At the LDA (VWN) level, A15 V3Sb (space group Pm-3n) shows a DOS near E_F (about ±0.2 eV) of 0.698 states/eV per atom. According to SOGGA, trigonal BaSi₂ (+1.5% biaxial strain in the (10-10) plane) has a DOS near E_F (about ±0.2 eV) of 0.389 states/eV per atom, a mean magnitude of the group velocity on the Fermi surface of 5.914 10⁵ m/s, a strain energy of 3.845 meV/atom and a mean in-plane stress σ_∥ (positive = tensile) of 1.530 GPa. According to MS1, Cu₄PtIr₃ (space group P4/mmm, No. 123) (on the lattice of Ir3PtAl4) has a DOS near E_F (about ±0.2 eV) of 1.607 states/eV per atom. At the r2SCAN level, AuPdRb₂F₆ (space group Fm-3m, No. 225) (remark: doubtful: a missing or small moment may come from starting with too little spin, or none) shows a DOS near E_F (about ±0.2 eV) of 0.309 states/eV per atom. At the r2SCAN level, Sc3C2 (space group P-3m1) (at 10 GPa) shows a DOS near E_F (about ±0.2 eV) of 0.272 states/eV per atom. According to r2SCAN, RhVSb (space group F-43m, No. 216) has a DOS near E_F (about ±0.2 eV) of 0.689 states/eV per atom, a mean magnitude of the group velocity on the Fermi surface of 1.849 10⁵ m/s, an electron spin polarization in an energy window around E_F of 99.30 % and a largest atomic spin magnetic moment of 1.263 μ_B. At the r2SCAN level, PtMo (space group P4/mmm, No. 123) shows a DOS near E_F (about ±0.2 eV) of 0.839 states/eV per atom, a mean magnitude of the group velocity on the Fermi surface of 4.628 10⁵ m/s, an arithmetic mean of the Voigt and Reuss shear moduli of 151.8 GPa, a VRH-averaged elastic modulus E of 388.8 GPa, a second-order elastic constant C11 of 601.9 GPa and a second-order elastic constant C12 of 84.28 GPa. According to r2SCAN, Y3NiGa3Si2 (space group P-62m) has a DOS near E_F (about ±0.2 eV) of 0.443 states/eV per atom. At the LDA level, Ga₅CuY (space group P4/mmm, No. 123) shows a DOS near E_F (about ±0.2 eV) of 0.397 states/eV per atom. At the PBEsol level, InZnTi₄O₂ (space group P-6m2, No. 187) shows a DOS near E_F (about ±0.2 eV) of 0.653 states/eV per atom, an arithmetic mean of the Voigt and Reuss shear moduli of 75.82 GPa, a VRH-averaged elastic modulus E of 194.7 GPa, a second-order elastic constant C11 of 233.3 GPa, a second-order elastic constant C12 of 99.22 GPa and a second-order elastic constant C13 of 110.0 GPa. According to TASK, LuHgOS (space group Cmme) has a DOS near E_F (about ±0.2 eV) of 0.590 states/eV per atom. At the r2SCAN level, SnMoHf (space group I4/mmm, No. 139) shows a DOS near E_F (about ±0.2 eV) of 0.661 states/eV per atom. At the PBEsol level, RhV₈ (space group I4/mmm, No. 139) (-1.2% uniaxial strain along [001]) shows a DOS near E_F (about ±0.2 eV) of 1.133 states/eV per atom, a strain energy of 1.340 meV/atom and a longitudinal stress in uniaxial tension (+) or compression (−) of -2.449 GPa. At the WC level, RhVNb₂ (space group P4/mmm, No. 123) (+4.5% biaxial strain in the (001) plane, other dimensions held) shows a DOS near E_F (about ±0.2 eV) of 0.995 states/eV per atom, a mean magnitude of the group velocity on the Fermi surface of 2.856 10⁵ m/s, a strain energy of 82.78 meV/atom and a mean in-plane stress σ_∥ (positive = tensile) of 17.39 GPa. At the LDA level, Cd₂Si (space group Fm-3m, No. 225) shows a DOS near E_F (about ±0.2 eV) of 0.230 states/eV per atom, a mean magnitude of the group velocity on the Fermi surface of 9.636 10⁵ m/s, an arithmetic mean of the Voigt and Reuss shear moduli of 17.26 GPa, a VRH-averaged elastic modulus E of 47.82 GPa, a second-order elastic constant C11 of 89.70 GPa and a second-order elastic constant C12 of 59.25 GPa. At the r2SCAN+SOC level, YCu4Zn2 (space group I4/mmm) (+2.25% biaxial strain in the (001) plane, other dimensions held) shows a DOS near E_F (about ±0.2 eV) of 0.456 states/eV per atom, a strain energy of 11.68 meV/atom and a mean in-plane stress σ_∥ (positive = tensile) of 5.440 GPa. At the PBEsol level, Heusler Pd₂MnGe shows a DOS near E_F (about ±0.2 eV) of 0.496 states/eV per atom, a mean magnitude of the group velocity on the Fermi surface of 5.632 10⁵ m/s, an electron spin polarization in an energy window around E_F of -10.41 % and a largest atomic spin magnetic moment of 3.841 μ_B. According to r2SCAN+rVV10, CuNiZn (space group Imma, No. 74) has a DOS near E_F (about ±0.2 eV) of 0.525 states/eV per atom. At the HSE06 level, CuIrW₂ (space group I4/mmm, No. 139) shows a DOS near E_F (about ±0.2 eV) of 0.788 states/eV per atom and a mean magnitude of the group velocity on the Fermi surface of 4.101 10⁵ m/s. According to r2SCAN, PdAuSn4 (space group P4/mmm) has a DOS near E_F (about ±0.2 eV) of 0.404 states/eV per atom, a Drude ħω_p (rms average over x, y and z) of 6.641 eV, an ab-plane unscreened plasma frequency of 6.539 eV, an unscreened plasma frequency along c of 6.839 eV, an orientation-averaged ρλ product of 11.65 10⁻¹⁶ Ω m² and a resistivity–mean free path product in the basal plane of 11.83 10⁻¹⁶ Ω m². At the rev-vdW-DF2 level, TaMoRuPt (space group Ama2) shows a DOS near E_F (about ±0.2 eV) of 0.938 states/eV per atom. According to PBEsol, ZnMg₆Si (space group Pm-3, No. 200) (remark: doubtful) has a DOS near E_F (about ±0.2 eV) of 0.308 states/eV per atom. At the PBEsol level, AuTi₂B₂ (space group Cmmm, No. 65) shows a DOS near E_F (about ±0.2 eV) of 0.378 states/eV per atom, an arithmetic mean of the Voigt and Reuss shear moduli of 137.8 GPa, a VRH-averaged elastic modulus E of 338.9 GPa, a Drude ħω_p (rms average over x, y and z) of 4.057 eV, an orientation-averaged ρλ product of 14.22 10⁻¹⁶ Ω m² and a polycrystalline Poisson's ratio ν (Hill average) of 0.230. At the HSE06 level, MnLaGe (space group P4/nmm, No. 129) shows a DOS near E_F (about ±0.2 eV) of 0.278 states/eV per atom, an electron spin polarization in an energy window around E_F of -77.06 % and a largest atomic spin magnetic moment of 4.428 μ_B. Experiment gives it an ordered moment of 2.41 μB (for Mn, 280 K, neutron powder diffraction). At the LDA level, Ba3Zn2 (space group P-3m1) shows a DOS near E_F (about ±0.2 eV) of 1.206 states/eV per atom. At the PBEsol level, AuPtRuV (space group Pmmm, No. 47) shows a DOS near E_F (about ±0.2 eV) of 0.992 states/eV per atom, a mean magnitude of the group velocity on the Fermi surface of 2.726 10⁵ m/s, an electron spin polarization in an energy window around E_F of 48.01 %, an arithmetic mean of the Voigt and Reuss shear moduli of 120.8 GPa, a VRH-averaged elastic modulus E of 313.1 GPa and a largest atomic spin magnetic moment of 0.849 μ_B. According to optB88-vdW, PdIn2 (space group I4/mcm) (+1.6% biaxial strain in the (100) plane, other dimensions held) (remark: doubtful) has a DOS near E_F (about ±0.2 eV) of 0.387 states/eV per atom. According to LDA, Ca3Ag2Al (space group P4/mmm) has a DOS near E_F (about ±0.2 eV) of 0.645 states/eV per atom. According to HSE06, WCu2Ag (space group P4/mmm) has a DOS near E_F (about ±0.2 eV) of 0.316 states/eV per atom, a mean magnitude of the group velocity on the Fermi surface of 6.370 10⁵ m/s, an arithmetic mean of the Voigt and Reuss shear moduli of 52.27 GPa, a VRH-averaged elastic modulus E of 141.0 GPa, a second-order elastic constant C11 of 310.2 GPa and a second-order elastic constant C12 of 85.86 GPa. At the HISS level, W₃Nb (space group Immm, No. 71) (at 8 GPa) shows a DOS near E_F (about ±0.2 eV) of 0.286 states/eV per atom and a mean magnitude of the group velocity on the Fermi surface of 9.239 10⁵ m/s. According to r2SCAN, CuAl2-type NiTa₂ (+2% biaxial strain in the (100) plane, other dimensions held) has a DOS near E_F (about ±0.2 eV) of 0.879 states/eV per atom, a strain energy of 19.32 meV/atom and a mean in-plane stress σ_∥ (positive = tensile) of 9.598 GPa. According to r2SCAN, Ni₂TaSi₂ (space group I4/mmm, No. 139) (at 10 GPa) has a DOS near E_F (about ±0.2 eV) of 0.454 states/eV per atom.